Benchmark for Ag2Hg7P8I6 (C2/m)

### Volume
| source | value | notes |
|---|---|---|
| r2SCAN+rVV10 | 25.95 Å³/atom | calculated |
| measured | 25.70 Å³/atom | 173 K, diffraction |